{"compound": "chalcopyrite AgAlS₂", "system": "scandium dopant on an aluminum site (Sc(Al)), 6.25% Sc substitution", "method": "DFT-HSE06", "computed widest gap near the Fermi level [eV]": 3.122, "computed gap between filled and empty levels [eV]": 3.122, "observed": "undoped AgAlS2 (chalcopyrite, I-42d): band gap 3.13 eV"}
{"compound": "La₃AlO₆", "space_group": "Cmc2₁", "system": "phosphorus dopant on an oxygen site (P(O)) (site 3 of 4), 1/24 substitution", "method": "evGW@r2SCAN", "computed widest gap near the Fermi level [eV]": 3.195, "computed gap between filled and empty levels [eV]": 2.870}
{"compound": "alpha-PbO", "system": "arsenic dopant on a lead site (As(Pb)), 1/16 substitution", "method": "SCAN+rVV10", "computed widest gap near the Fermi level [eV]": 1.228, "computed gap between filled and empty levels [eV]": 0.000, "observed": "undoped PbO (α-PbO litharge, tetragonal, P4/nmm): band gap 1.92 eV"}
{"compound": "orthorhombic LaGaO3", "space_group": "Pnma", "system": "Pr substituting for La, 1 in 8", "method": "DFT-r2SCAN", "computed widest gap near the Fermi level [eV]": 1.671, "computed gap between filled and empty levels [eV]": 1.256, "observed": "undoped LaGaO3 (orthorhombic perovskite, Pnma): band gap 4.4 eV"}
{"compound": "Ga₄NP₂As", "space_group": "P4̄m2", "system": "neutral arsenic monovacancy (V(As)), 32 atoms per supercell", "method": "MVS", "computed widest gap near the Fermi level [eV]": 0.413, "computed gap between filled and empty levels [eV]": 0.000}
{"compound": "UCaO4", "space_group": "R-3m", "method": "M06-SX", "computed widest gap near the Fermi level [eV]": 4.542, "computed gap between filled and empty levels [eV]": 4.542}
{"compound": "SnGe₂Si₃N₈", "space_group": "Imm2", "method": "DFT-HSE06", "computed widest gap near the Fermi level [eV]": 3.553, "computed gap between filled and empty levels [eV]": 3.553}
{"compound": "Hf₂SnS₄Se₂", "space_group": "P3m1", "method": "HSE06+D3(BJ)", "computed widest gap near the Fermi level [eV]": 1.300, "computed gap between filled and empty levels [eV]": 1.300}
{"compound": "In2Ga4Te5Se", "system": "neutral Te vacancy (site 5 of 5) in a sheet, 36-atom cell", "method": "DFT-r2SCAN", "computed widest gap near the Fermi level [eV]": 1.597, "computed gap between filled and empty levels [eV]": 1.597}
{"compound": "CsLi₂H₆N₃", "space_group": "Cmcm", "method": "DFT-HSE06", "computed widest gap near the Fermi level [eV]": 3.616, "computed gap between filled and empty levels [eV]": 3.616}
{"compound": "Cu₂GeSe₃", "space_group": "Cmc2₁", "system": "iodine dopant on a selenium site (I(Se)) (next to 3 Cu and 1 Ge), 1/18 substitution", "method": "DFT-HSE06", "computed widest gap near the Fermi level [eV]": 0.244, "computed gap between filled and empty levels [eV]": 0.000, "observed": "undoped Cu2GeSe3 (Imm2): band gap 0.78 eV (direct)"}
{"compound": "Bi₂Ge₃O₉", "space_group": "P6₃/m", "system": "arsenic dopant on a bismuth site (As(Bi)), 1/4 substitution", "method": "HSE06+D3(BJ)", "computed widest gap near the Fermi level [eV]": 4.804, "computed gap between filled and empty levels [eV]": 4.804}
{"compound": "perovskite YScO₃", "system": "niobium dopant on an yttrium site (Nb(Y)), 12.5% Nb substitution", "method": "TASK", "computed widest gap near the Fermi level [eV]": 3.592, "computed gap between filled and empty levels [eV]": 1.061, "observed": "YScO3 (amorphous): band gap 6.0 eV (film)"}
{"compound": "Na₂MnTeO₆", "space_group": "R3", "system": "chromium dopant on a manganese site (Cr(Mn)), 1/4 substitution", "method": "DFT-PBEsol", "remark": "doubtful", "computed widest gap near the Fermi level [eV]": 0.432}
{"compound": "InGa₅AlSb₇", "space_group": "Cm", "system": "tin dopant on an antimony site (Sn(Sb)) (site 4 of 7), 1/21 substitution", "method": "DFT-HSE06", "computed widest gap near the Fermi level [eV]": 0.503, "computed gap between filled and empty levels [eV]": 0.000}
{"compound": "Si₂CN₄", "space_group": "Pc", "system": "tellurium dopant on a nitrogen site (Te(N)) (3-fold site), 1/16 substitution", "method": "MS-PBEl", "remark": "doubtful", "computed widest gap near the Fermi level [eV]": 1.450}
{"compound": "IrN₂", "space_group": "P2₁/c", "system": "platinum dopant on an iridium site (Pt(Ir)), 1/12 substitution", "method": "DFT-HSE06", "computed widest gap near the Fermi level [eV]": 0.763, "computed gap between filled and empty levels [eV]": 0.763, "net spin moment of the cell [μB]": 1, "largest spin moment on one atom [μB]": 0.374}
{"compound": "Rb₂VF₂Cl₄", "space_group": "C2/m", "system": "oxygen dopant on a chlorine site (O(Cl)) (site 1 of 2), 1/16 substitution", "method": "HSEsol", "computed widest gap near the Fermi level [eV]": 2.726, "computed gap between filled and empty levels [eV]": 2.726, "net spin moment of the cell [μB]": 3, "largest spin moment on one atom [μB]": 0.817}
{"compound": "6H-ZnS", "space_group": "P6₃mc", "system": "mercury dopant on a zinc site (Hg(Zn)) (site 1 of 3), 1/24 substitution", "method": "N12", "computed widest gap near the Fermi level [eV]": 2.259, "computed gap between filled and empty levels [eV]": 2.259, "observed": "undoped ZnS (6H, P63mc): band gap 3.84 eV"}
{"compound": "chalcopyrite CdSnAs₂", "method": "DFT-HSE06", "computed widest gap near the Fermi level [eV]": 0.209, "computed gap between filled and empty levels [eV]": 0.209, "observed": "band gap 0.26 eV"}
{"compound": "ScGa₃Al₃N₇", "space_group": "Cm", "system": "phosphorus dopant on a nitrogen site (P(N)) (site 3 of 7), 1/21 substitution", "method": "DFT-HSE06", "computed widest gap near the Fermi level [eV]": 3.441, "computed gap between filled and empty levels [eV]": 3.441}
{"compound": "chalcopyrite CuAlSe2", "space_group": "I-42d", "system": "Sc substituting for Cu, 1 in 8", "method": "BEEF-vdW", "remark": "doubtful: the moment doesn't fit the electron count, so bands are partly filled on this k-mesh", "computed widest gap near the Fermi level [eV]": 1.147, "computed gap between filled and empty levels [eV]": 0.000, "observed": "undoped CuAlSe2 (chalcopyrite, I-42d): band gap 2.67 eV (298 K)"}
{"compound": "Mg₂Cd₂SeTe₃", "space_group": "R3m", "method": "HSE03", "computed widest gap near the Fermi level [eV]": 1.754, "computed gap between filled and empty levels [eV]": 1.754}
{"compound": "VTaO₄", "space_group": "P2/c", "system": "neutral vanadium monovacancy (v(V)), 24 atoms per supercell", "method": "HISS", "remark": "doubtful", "computed widest gap near the Fermi level [eV]": 3.354}